Compound; Symmetry; Case; experiment; Method; Remark; Workfunction [eV]
(110) tetragonal FeCoPtNi surface; P4mm, tetragonal; 7.3 Å film; -; r²SCAN; -; 4.9
WTiC2; R-3m; (11-20) surface, 7.6 Å film; -; GGA-PBEsol; -; 4.2
(101̄0) hexagonal hafnium(III) nitride surface; P6₃/mmc, hexagonal; 5.5 Å film; HfN (Fm-3m): work function 3.7 eV; GGA-PBE; -; 3.9
Ta₂NbN₃; -; film, in (101̄0) orientation,, about 14 Å thick (on the ordered crystal's own axes), with P for the outermost N; -; LDA; -; 5.1
(112̄0) hexagonal Co₂AsI surface; P6̄m2, hexagonal; 7.2 Å film; -; r²SCAN; -; 4.5
niobium(IV) selenide; -; atomically thin sheet; -; GGA-PBEsol; -; 5.6
(001) C11b tungsten silicide surface; -; 3.9 Å film; WSi2 (I4/mmm): work function 4.62 eV; rev-vdW-DF2; -; 4.6
rhombohedral carbon; R3̄m, rhombohedral; atomically thin sheet, 4 layers; C (single-layer graphene, P63/mmc): work function 4.57 eV (monolayer); r2SCAN+rVV10; -; 4.3
(100) orthorhombic CoPtSi₂ surface; Pmn2₁, orthorhombic; 10.3 Å film; -; GGA-PBE; -; 4.7
iron diantimonide; -; film, in (010) orientation,, about 13 Å thick, with Sn for the outermost Sb; -; GGA-PBE; doubtful; 4.0
HfRu; -; film, in (110) orientation,, about 9 Å thick; -; GGA-PBE; -; 4.4
(100) rutile vanadium(IV) oxide surface; -; 11.3 Å film; VO2 (P21/c): work function 4.81 eV; r²SCAN; -; 6.0
(100) monoclinic TiVGeSi₃ surface; C2, monoclinic; 6.2 Å film; -; GGA-PBEsol; -; 4.3
(100) monoclinic ordered TiSi₀.₅Ge₁.₅ surface; C2, monoclinic; 6.5 Å film; -; GGA-PBEsol; -; 4.3
(010) monoclinic Fe₂PtNi surface; C2/m, monoclinic; 6.7 Å film; -; GGA-PBE; -; 4.4
(100) orthorhombic ZrTiN surface; Pmn2₁, orthorhombic; 7.9 Å film; -; LDA; -; 3.3
(0001) hcp copper surface; -; 12.6 Å film; Cu (Fm-3m): work function 4.5 eV (photoelectric); vdW-DF-cx; -; 4.9
(100) T′-lanthanum copper oxide surface; I4/mmm, tetragonal; 7.9 Å film; -; GGA-PBEsol; -; 4.6
(001) monoclinic ordered Ta₀.₆Nb₀.₄ surface; C2/m, monoclinic; 15.4 Å film; -; GGA-PBE; -; 3.7
rhombohedral GeBiSbTe₄; R3m, rhombohedral; atomically thin sheet, 2 layers; -; rev-vdW-DF2; doubtful; 5.4
(100) tetragonal Ni₂TlSe₂ surface; I4/mmm, tetragonal; 7.6 Å film; -; GGA-PBE; -; 4.3
(010) orthorhombic FeNiB₂ surface; Pmn2₁, orthorhombic; 10.1 Å film; -; GGA-PBE; doubtful; 4.0
WGeSi; I4mm; (100) surface, 9.8 Å film; -; GGA-PBE; -; 4.8
CdI2-type vanadium(IV) telluride; -; atomically thin sheet, 5 layers; VTe2 (P-3m1): work function 4.7 eV (film, 1 layer, (001) face, 300 K, synchrotron photoemission); PBE+D3(BJ); -; 4.6